DFT results

Compound & Space group & Case & measured & Theory & Result \\
\hline
layered perovskite Sr$_{2}$RuO$_{4}$ & I4/mmm & +2% axial strain in the [100] direction & unstrained Sr2RuO4 (K2NiF4 type, I4/mmm): density 5.911 g/cm³; unstrained Sr2RuO4 (K2NiF4 type, tetragonal, I4/mmm): a = 3.871, c = 12.74 Å (powder, diffraction) & DFT (PBE) & lattice constant c 12.87 Å; density 5.763 g/cm³; mean distance to the nearest neighbour 2.129 Å; shortest distance from Sr to its first shell of neighbours 2.448 Å; longest distance from Sr to its first shell of neighbours 2.767 Å; mean transverse strain -0.626 % \\
In2PAs & R3m & +2% uniaxial strain along [11-20] & - & DFT (PBEsol) & lattice constant c 41.32 Å; density 5.155 g/cm³; mean distance to the nearest neighbour 2.578 Å; shortest distance from In to its first shell of neighbours 2.549 Å; longest distance from In to its first shell of neighbours 2.636 Å; mean transverse strain -0.571 % \\